First-principles data

At the HSE06 level, monoclinic Ca₂GeSiN₄ in Cm, #8 shows a calculated bandgap of 3.65 eV. At the r2SCAN+rVV10 level, tetragonal KSr₂Cl₅ in I4/mcm, #140 shows a calculated bandgap of 5.78 eV. At the HSE06 level, monoclinic Ba₂PdH₄ in P2₁/m, #11 shows a calculated bandgap of 1.89 eV. At the r2SCAN+U+rVV10 level, monoclinic Sr₃Fe₃O₈ in Cm, #8 shows a calculated bandgap of 0.57 eV. At the HSE06 level, Mn3Fe2Se6 in C2 shows a calculated bandgap of 1.33 eV. At the r2SCAN+rVV10 level, EuInAlS4 in Ama2 shows a calculated bandgap of 0.51 eV. According to r²SCAN, hexagonal Ta₃Cr₃SiP₂ in P6̄2m, #189 has a calculated bandgap of 0.00 eV. At the HSE06 level, triclinic Mg₅TeO₆(TeO₃)₂ in P1, #1 shows a calculated bandgap of 4.77 eV. According to DD-r2SCANH with spin-orbit coupling, tetragonal Cs₂PbBr₂Cl₄ in I4/mmm, #139 has a calculated bandgap of 2.79 eV. According to HSE06, cubic Cu₆SnWS₈ in F4̄3m, #216 has a calculated bandgap of 2.09 eV. At the HSE06 level, NaTiF4 in P21/c shows a calculated bandgap of 3.53 eV. According to HSEsol, monoclinic CuCdBS₃ in Cc, #9 has a calculated bandgap of 2.95 eV. According to r²SCAN, monoclinic Ba₃Fe₄Ni₂As₆ in C2/m, #12 has a calculated bandgap of 0.00 eV. At the r²SCAN level, M-fergusonite PrNbO₄ (remark: 4f levels left out) shows a calculated bandgap of 4.29 eV. At the r²SCAN level, rhombohedral MgWMoO₇ in R3m, #160 shows a calculated bandgap of 4.17 eV. According to DD-r2SCANH with spin-orbit coupling, LiSrScF6 in P-31c has a calculated bandgap of 13.35 eV. According to r²SCAN, stillwellite-type LaSiBO₅ in P3₁, #144 has a calculated bandgap of 5.20 eV. At the HSE06 level, trigonal PbAs₂O₆ in P3̄1m, #162 shows a calculated bandgap of 3.86 eV. At the r2SCANh level, tetragonal MnF₄ in I4₁md, #109 shows a calculated bandgap of 3.47 eV. At the HSE06 level, monoclinic Be₂BrCl₃ in Pc, #7 shows a calculated bandgap of 7.37 eV. According to HSE06, monoclinic KLiB₂O₄ in P2₁, #4 has a calculated bandgap of 5.61 eV. According to HSE06, hexagonal Zn₂SeS in P6₃mc, #186 has a calculated bandgap of 2.63 eV. At the optB86b-vdW level, BaRhSi in P4/nmm shows a calculated bandgap of 0.00 eV. According to HSE06, tetragonal La₂O₂(SO₄) in I4̄2m, #121 has a calculated bandgap of 6.73 eV. As measured, La2O2(SO4) (monoclinic, C2/c) has a band gap of 5.3 eV. At the G0W0 with spin-orbit coupling level, BaPb2Cl6 in P3 shows a calculated bandgap of 5.01 eV. At the DD-r2SCANH level, tetragonal Si₃O₄F₄ in I4̄2d, #122 shows a calculated bandgap of 14.38 eV. At the HSE06 level, orthorhombic LiGaSe₂ in Pmc2₁, #26 shows a calculated bandgap of 2.34 eV. As measured, LiGaSe2 (Pna21) has a band gap of 3.13 eV (295 K, optical transmittance). At the r2SCAN+U level, orthorhombic Ag₃Ni₂F₇ in Imm2, #44 shows a calculated bandgap of 1.12 eV. According to r²SCAN, tetragonal Nb₂Ni₂In in P4₂/mnm, #136 (no spin) has a calculated bandgap of 0.00 eV. At the HSE06 level, GeSiF8 in P-421m shows a calculated bandgap of 8.56 eV. At the HSE06 level, trigonal ZnHfS₃ in P3m1, #156 shows a calculated bandgap of 0.70 eV. At the HSE06 level, pyrite-type PtBi₂ shows a calculated bandgap of 0.00 eV. In experiments on it, the band gap is 0 eV (β, a metal, no gap).